{"compound": "CsFeI4", "space_group": "I41/a, #88", "method": "r2SCAN+U+rVV10", "volume per atom [Å³ per atom]": 46.9, "experiment": "CsFeI4 (P21/c): volume 43.56 Å³/atom (diffraction)"}
{"compound": "CrMnFe2", "space_group": "P-3m1, #164", "system": "no spin", "method": "DFT-PBE", "volume per atom [Å³ per atom]": 10.7}